First-principles data

Task: estimate the r2SCAN result for Ni3US4 [#223] (spin-paired calculation).
Answer: bulk modulus 126 GPa

Task: estimate the r2SCAN result for KRh2Ge2 [#139].
Answer: bulk modulus 39 GPa

Task: estimate the PBE result for PrOs2B2 [#70].
Answer: bulk modulus 194 GPa

Task: estimate the r2SCAN result for Cr2BeB6 [#191] (spin-paired calculation).
Answer: bulk modulus 273 GPa

Task: estimate the r2SCAN result for cubic NbN.
Answer: bulk modulus 326 GPa
Experiment gives NbN (Fm-3m) a bulk modulus of 319 GPa (on a polycrystal).

Task: estimate the r2SCAN+rVV10 result for LaPtAu [#189].
Answer: bulk modulus 112 GPa

Task: estimate the PBE result for Lu2Ti2BS3 [P-3m1].
Answer: bulk modulus 115 GPa

Task: estimate the r2SCAN+rVV10 result for Ba2Ag5BiTe6 [#12].
Answer: bulk modulus 41 GPa

Q: What does r2SCAN+rVV10 give for NbKr2Br5 [#2] (spin-paired calculation)?
A: The bulk modulus is 9 GPa.

Task: estimate the r2SCAN+rVV10 result for WO3 [#72].
Answer: bulk modulus 94 GPa
Experiment gives WO3 (P21/c) a bulk modulus of 27 GPa.

Q: What does r2SCAN give for LiMgB [#194]?
A: The bulk modulus is 45 GPa.

Task: estimate the r2SCAN result for LiCa2ReH6 [Fm-3m].
Answer: bulk modulus 73 GPa

Q: What does r2SCAN give for rock salt MgO (spin-paired calculation)?
A: The bulk modulus is 167 GPa.
In the lab, MgO (Fm-3m) shows a bulk modulus of 159.9 GPa (isothermal, acoustic).

Task: estimate the PBE result for Ti2Ta [P-3m1].
Answer: bulk modulus 135 GPa

Task: estimate the r2SCAN result for Sc7Cu2Te2 [#44].
Answer: bulk modulus 74 GPa

Task: estimate the r2SCAN+rVV10 result for RbCoO2 [Cmcm].
Answer: bulk modulus 40 GPa

Task: estimate the PBE result for Li2SrSiS4 [#121].
Answer: bulk modulus 43 GPa

Task: estimate the r2SCAN result for Gd2NF2 [P-3m1].
Answer: bulk modulus 113 GPa

Q: What does r2SCAN+rVV10 give for CdP8Te [P2]?
A: The bulk modulus is 28 GPa.

Q: What does r2SCAN give for TaMoC [P21/c]?
A: The bulk modulus is 295 GPa.

Task: estimate the r2SCAN result for YIr2In [#225].
Answer: bulk modulus 166 GPa

Task: estimate the r2SCAN+rVV10 result for TlLu2CuS4 [#63].
Answer: bulk modulus 67 GPa

Task: estimate the r2SCAN result for YCd3 [#225].
Answer: bulk modulus 66 GPa

Task: estimate the r2SCAN+rVV10 result for CaSi2P2F2 [#156].
Answer: bulk modulus 48 GPa